DFT results

formula	symmetry	system	method	remark	result	lab value
Cd14SnSe16	Cm	anion: Se	r2SCAN+rVV10	-	hydrolysis energy (forming H2Se) 0.46 eV per H₂O	-
(2 1 0)-oriented IrPt3Si2 surface	P-4m2	-	r2SCAN	-	specific surface energy 2.2 J m-2	-
Cu7Sn6Bi3	R-3m	-	r2SCAN+rVV10	-	ρ_calc 9.04 g/cc; energy above the convex hull of competing phases 53 meV/atom; cohesive energy of the solid 3.54 eV atom⁻¹; DOS at the Fermi level 0.37 per eV per atom	-
CaSi7N10	Pc	neutral N vacancy	r2SCAN	-	total magnetic moment difference (cell with one vacancy minus perfect cell) 1 Bohr magnetons	-
Zr2Sb	P63/mmc	-	r2SCAN	-	volume per atom 22 A^3/atom	-
(0 0 1)-oriented β-MoGe2 surface	I4/mmm	slab: large	r2SCAN	-	r²SCAN ΔE_ads(C) 2.39 eV; r²SCAN ΔE_ads(O) 0.58 eV; E_ads(C) − E_ads(O) (r2SCAN) 1.81 eV	-
CaFe6Al6	Immm	-	r2SCAN	-	shear modulus G 80 GPa; Young's modulus of elasticity 195 GPa	-
CuTiTeO6	C2	-	r2SCAN	-	ρ_calc 5.50 g/cc; energy above the convex hull of competing phases 73 meV/atom; cohesive energy of the solid 4.75 eV atom⁻¹	-
Ba12Zn11PdZr2S28	Cm	-	HSEsol	-	computed band gap Eg 1.5 eV	-
jimboite (Mn3(BO3)2)	-	-	HSE06	-	volume per atom 10 A^3/atom	volume 10.35 Å³/atom (diffraction)
BeV2O6	P43212	-	r2SCAN+U	the magnetic order is undecided	net magnetization 0.0 μB/atom	-
GdSb17As6S36	P1	-	r2SCAN+rVV10	-	shear modulus G 15 GPa; Young's modulus of elasticity 38 GPa	-